Calculated properties

chalcopyrite silver aluminium selenide (space group I-42d) by DFT-r2SCAN → bulk modulus 59 GPa
Th4Ge3Se (space group I4/mmm) by r²SCAN+rVV10 → bulk modulus 97 GPa
Sc2Pd3Ga (space group P-3m1) by DFT-r2SCAN → bulk modulus 132 GPa
BiMnVO5 (space group P-1) by r²SCAN+U → bulk modulus 54 GPa
Sn4SbSe7 (space group Cm) by r²SCAN+rVV10 → bulk modulus 34 GPa
half-Heusler LiMgSb (space group F-43m) by DFT-r2SCAN → bulk modulus 38 GPa
ZnAlAsS (space group Pmn2_1) by DFT-r2SCAN → bulk modulus 74 GPa
Ag2GaAlO4 (space group P2/c) by DFT-r2SCAN → bulk modulus 167 GPa
Sr2CaIrO6 (space group P2_1/c) by DFT-r2SCAN → bulk modulus 125 GPa
ZnHfN2 (space group P3m1) by r²SCAN+rVV10 → bulk modulus 205 GPa
HfV2O6 (space group C2/m) by r²SCAN+U → bulk modulus 77 GPa
Y2Mn2Co15 (space group R-3m) by DFT-r2SCAN → bulk modulus 155 GPa
Mn3Ni7 (space group C2/m) by DFT-r2SCAN → bulk modulus 180 GPa
PdIrO4 (space group P2/m) by DFT-r2SCAN → bulk modulus 200 GPa
Pm2HgSe (space group P4/mmm) by DFT-r2SCAN → bulk modulus 67 GPa
half-Heusler ScPdBi (space group F-43m) by r²SCAN+rVV10 → bulk modulus 100 GPa
Zr2RhCu (space group P2_1/m) by DFT-r2SCAN → bulk modulus 143 GPa
SrMg16Al12 (space group I-43m) by DFT-r2SCAN → bulk modulus 53 GPa
FeSiB (space group C2/m) by DFT-r2SCAN → bulk modulus 212 GPa
KCu3O4 (space group Cmmm) by DFT-r2SCAN → bulk modulus 61 GPa
Ca3Au3In (space group Cmcm) by DFT-r2SCAN → bulk modulus 57 GPa
Tm4Ni3Ga (space group Pmm2) by DFT-r2SCAN → bulk modulus 85 GPa
germanium selenide (space group Cmcm) by r²SCAN+rVV10 → bulk modulus 29 GPa [experiment: GeSe (Pnma): bulk modulus = 37.9 GPa]
pseudobrookite cobalt dititanate by r²SCAN+U → bulk modulus 188 GPa